First-principles data

MnFe2Co2 in Immm, (001) surface, 12.3 Å film
functional: r²SCAN+rVV10
remark: doubtful: it includes the strain energy of another functional's geometry
surface energy γ: 2.96 J/m^2

HfWN2 in No. 187, (11-20) facet, film 7.3 angstroms in thickness
functional: DFT-PBEsol
remark: doubtful: it includes the strain energy of another functional's geometry
surface energy γ: 2.81 J/m^2

silicon(IV) oxide in No. 82, (110) facet, film 12.5 angstroms in thickness
functional: DFT-PBE
surface energy γ: 1.59 J/m^2
experiment: SiO2 (amorphous): mean surface energy = 0.259 J/m² (296 K, surface enthalpy, dried precipitated silica gel, heat of solution calorimetry)

body-centered cubic wolfram, (111) facet, film 10.9 angstroms in thickness
functional: WC
remark: doubtful: it includes the strain energy of another functional's geometry
surface energy γ: 3.77 J/m^2
experiment: W (Im-3m): mean surface energy = 3 J/m²

MoSSe in No. 164, neutral Se antisite on the Mo site, 24-atom cell, μi = μi(pure element)
functional: SCAN
remark: doubtful: it includes the strain energy of another functional's geometry
defect formation energy: 5.88 eV

CdI2-type FeBr2 in P-3m1, sheet, 1 layer
functional: DFT (LDA)
electron work function: 5.45 eV

AuAg3, (0001)-oriented film, ~10 Å thick
functional: DFT-PBE
unit-cell parameter a: 5.858 Å
mean nearest-neighbor separation: 2.919 Å
thickness d from the bottommost to the topmost atom: 7.174 Å

ordered Hg0.25Mg0.75S0.5Te0.5 in No. 156, (11-20) facet, film 10.8 angstroms in thickness
functional: WC
theoretical minimum direct band gap: 1.517 eV

ordered Sn0.1Ge0.9 in No. 160
functional: DFT-PBEsol
density of electronic states g(E) within roughly 0.4 eV on either side of the Fermi level: 0.062 states/eV per atom

ordered Zr0.5Ti0.5O2 in No. 4, (001) facet, film 10.3 angstroms in thickness
functional: RPBE
ionization energy: 3.96 eV

gallium mononitride, (110)-oriented film, ~8 Å thick
functional: WC
electron affinity (EA): 4.36 eV

α-lithium aluminium oxide
functional: DFT-PBEsol
V/N: 8.0 Å³ per atom
experiment: LiAlO2 (P41212): volume = 10.52 Å³/atom (diffraction)